Computed values

## In2 Sb2 Se1 Te5 in Cm
PBE results
ΔH_f: -0.20 eV atom⁻¹

## Al1 Ti1 in P6̄m2
PBEsol results
density of electronic states g(E) within roughly 0.2 eV on either side of the Fermi level: 1.254 states/eV per atom
average Fermi velocity: 2.959 10⁵ m/s

## Cd2 Hg1 S2 Se1 in P3m1
PBE results
cell length a: 4.275 Å
lattice parameter c: 10.46 Å

## NiO in Fm-3m, (110) surface, 4.3 Å film
rev-vdW-DF2 results
remark: doubtful: it includes the strain energy of another functional's geometry
surface energy σ: 1.01 J m⁻²

## Ga4 S1 Se2 Te1 in P3m1
revPBE+D3 results
theoretical widest gap in the density of states around E_F: 0.742 eV
theoretical energy gap between occupied and unoccupied states: 0.742 eV

## alpha-Si₃N₄ in P31c, neutral Siᵢ defect, supercell of 28 atoms, under silicon-rich conditions
PBEsol results
defect formation energy: 5.45 eV

## S3 Se1 Sn1 Ti1 in P3m1, neutral Se_Sn defect, 24 atoms per supercell, pure elements as reference
r2SCAN+rVV10 results
remark: doubtful: it includes the strain energy of another functional's geometry
defect formation energy: 2.44 eV

## Ge2 Si4 W3 in C2/m, (010)-oriented surface, 4.6 Å thick film
RPBE results
theoretical E_gap: 0.00 eV

## GeSi5 in Imm2, (100) surface, 5.8 Å film, hydrogen-capped
LDA results
valence band maximum below the vacuum level: 4.93 eV

## As1 Ga4 P2 Sb1 in Cm, (010)-oriented surface, 6.0 Å thick film
LDA results
CBM depth below vacuum: 5.06 eV

## B1 PbTe, (110)-oriented surface, 18.6 Å thick film
PW91 results
remark: doubtful: it includes the strain energy of another functional's geometry
surface energy σ: 0.26 J m⁻²

## Al4 Ga2 In1 O12 Sc1 in P1
PBEsol results
average electron effective mass: 0.34 mₑ

## Pt1 Si2 Ti1 in P2₁/m, (010)-oriented surface, 3.7 Å thick film
PBEsol results
average distance from each atom to its closest neighbor: 2.383 Å
distance between the top and bottom atomic planes of the slab: 1.799 Å
smallest interatomic separation: 2.338 Å

## rock-salt YN, (110)-oriented surface, 10.3 Å thick film
r²SCAN results
surface energy σ: 2.35 J m⁻²

## Co6 Mn1 Pt1 in P4/mmm, Zn_Co defect (next to 8 Co and 4 Mn), 8.33% Zn doping
PW91 results
density of electronic states g(E) within roughly 0.4 eV on either side of the Fermi level: 1.329 states/eV per atom
spin polarization near E_F: -26.71 %
total magnetization of the cell: 22.02 μ_B
maximum atom-resolved spin moment: 2.571 μ_B

## S4 Se2 W3 in Cm, nanosheet, 1 ML
PBE+D3(BJ) results
remark: doubtful
valence band maximum below the vacuum level: 5.70 eV

## Ta3B4 in Immm
r²SCAN results
theoretical E_gap: 0.00 eV

## alpha-CsPbCl₃
HSE06 results
theoretical E_gap: 2.89 eV

## Sb2 Se2 Te1 in R3̄m
HSEsol results
theoretical direct gap E_g,dir: 0.351 eV

## low cristobalite (SiO₂), (001)-oriented surface, 7.0 Å thick film
PBE+rVV10L results
remark: doubtful: it includes the strain energy of another functional's geometry
surface energy σ: 2.05 J m⁻²
measured: SiO2 (phase not stated): mean surface energy 0.2577 J/m² (powder, filler surface in air, sum of dispersion and polar components, gravimetric wetting measurement)

## WC-type NbN in P-6m2, neutral Nb vacancy, 36-atom cell, Nb-rich
PBE results
defect formation energy: 3.38 eV

## Ga3Te2Se in C2/m, sheet, 1 layer
PBE+D3(BJ) results
CBM depth below vacuum: 3.69 eV

## Ga6 N1 P5 in Cm, Sn_Ga defect (site 2 of 4), on 1 of 18 sublattice sites
LDA results
remark: doubtful: it includes the strain energy of another functional's geometry
substitutional energy: 0.93 eV

## Al1 Ga1 In1 O6 Sc1 in R3
PBEsol results
shear modulus (VRH average): 90.71 GPa
VRH-averaged elastic modulus E: 236.2 GPa
elastic stiffness constant C11: 347.3 GPa
elastic stiffness constant C12: 161.7 GPa
elastic stiffness constant C13: 124.2 GPa
elastic stiffness constant C33: 288.8 GPa

## Ca1 F1 H1 in F4̄3m, Ba_Ca defect, on 1 of 8 sublattice sites
WC results
substitutional energy: 0.77 eV

## Sb2 Se3 in Pnma
PBE+D3(BJ) results
V/N: 26.5 Å^3/atom
measured: volume 26.92 Å³/atom (diffraction)

## L21 Co₂MnGa, (110)-oriented surface, 8.0 Å thick film
PBEsol results
surface energy σ: 2.46 J m⁻²

## Ag1 Bi1 O2 in Pmc2₁, (110)-oriented surface, 7.0 Å thick film
PBE results
CBM depth below vacuum: 2.73 eV

## B12 La1 Pb1 in P4/mmm, neutral V_B defect (site 1 of 3), 28 atoms per supercell, pure elements as reference
PBEsol results
defect formation energy: 3.40 eV

## 4H-ZnS in P6₃mc, (101̄0)-oriented surface, 16.7 Å thick film
PBE results
surface energy σ: 0.51 J m⁻²

## Zr2SSe2Te in P3m1, I substituting for Te (site 2 of 2), 1 in 8
MACE-MPA-0 (machine-learned potential) results
remark: doubtful: it includes the strain energy of another functional's geometry
substitutional energy: -0.64 eV

## B2 CoFe in Pm3̄m, (110)-oriented surface, 7.9 Å thick film
LDA results
density of electronic states g(E) within roughly 0.2 eV on either side of the Fermi level: 0.749 states/eV per atom
spin polarization near E_F: -52.47 %
maximum atom-resolved spin moment: 2.808 μ_B